Q: What does PBE+D3(BJ) give for ordered HgSe0.5Te0.5 (space group P3m1)?
A: The computed Eg is 0.00 eV.

Task: estimate the HSE06@PBE result for AgAuO (silver gold oxide) (space group Cmme).
Answer: computed Eg 1.63 eV

Q: What does PBE+D3(BJ) give for an atomically thin sheet of TlGaSeTe (untwisted bilayer, Te facing a hollow of the other layer)?
A: The computed Eg is 0.00 eV.

Task: estimate the PBE result for ordered Ta0.25Nb0.75As0.5P0.5 (space group Pmm2).
Answer: computed Eg 0.00 eV

Task: estimate the HSE06@PBE result for ordered NaTa0.5Nb0.5O3 (space group Pmm2) (SL with (m, n) = (2, 2)).
Answer: computed Eg 4.01 eV

Q: What does LDA give for InGaAlAs2Sb (space group Pmm2) (SL with (m, n) = (1, 1))?
A: The computed Eg is 0.00 eV.

Task: estimate the LDA result for an atomically thin sheet of tin(IV) sulfide.
Answer: computed Eg 1.43 eV

Task: estimate the HSE06 result for a sheet of PbSe (two layers, turned 180°, Pb over a hollow).
Answer: computed Eg 0.67 eV

Q: What does SCAN give for Li2VSeS (space group Cmm2) (SL with (m, n) = (2, 2))?
A: The computed Eg is 0.00 eV.

Q: What does r2SCAN give for In3Ga3P2As2Sb2 (space group Pmn21) (SL with (m, n) = (2, 2))?
A: The computed Eg is 0.23 eV.

Task: estimate the HSE06@PBE result for zirconium(IV) chloride (space group P2/c).
Answer: computed Eg 5.16 eV

Task: estimate the LAK result for NaLiNb2O6 (space group R3) (1 + 1 superlattice).
Answer: computed Eg 3.80 eV

Q: What does r2SCAN give for CrMoN2 (space group P63/mmc)?
A: The computed Eg is 0.00 eV.

Q: What does PBEsol give for ordered Cd0.5Mg0.25Zn0.25S0.5Se0.5 (space group P3m1) (SL with (m, n) = (3, 3))?
A: The computed Eg is 1.26 eV.

Q: What does HSE06@PBE give for an atomically thin sheet of Sb2SeTe2?
A: The computed Eg is 1.18 eV.

Q: What does PBE give for SrMgZnN2 (space group P2/c) (2 + 2 superlattice)?
A: The computed Eg is 1.09 eV.

Q: What does HSEsol give for 3R-MoSSe (space group R3m)?
A: The computed Eg is 1.17 eV.
Experimentally, MoSSe (P3m1) has a band gap of 1.96 eV (film, 1 layer, 13 K, scanning tunnelling spectroscopy).

Task: estimate the revPBE result for TaInSeS (space group Pmm2) (1 + 1 superlattice).
Answer: computed Eg 0.00 eV

Task: estimate the HSEsol result for FeTeS (space group Pmn21).
Answer: computed Eg 1.18 eV

Q: What does PBEsol give for ordered Sr0.5Ca0.5 (space group Pmmn) (SL with (m, n) = (2, 2))?
A: The computed Eg is 0.00 eV.

Q: What does PBE give for ScNb intermetallic (space group P-3m1) (SL with (m, n) = (2, 2))?
A: The computed Eg is 0.00 eV.

Task: estimate the HSE06@PBE result for ordered Hf0.5Zr0.5O2 (space group Pc) (SL with (m, n) = (1, 1)).
Answer: computed Eg 6.04 eV

Task: estimate the PBE result for Bi2AlRuO6 (space group R3) (1 + 1 superlattice).
Answer: computed Eg 0.00 eV

Q: What does AM05 give for ordered CsSnI0.5Br2Cl0.5 (space group P4/mmm) (SL with (m, n) = (1, 1))?
A: The computed Eg is 0.51 eV.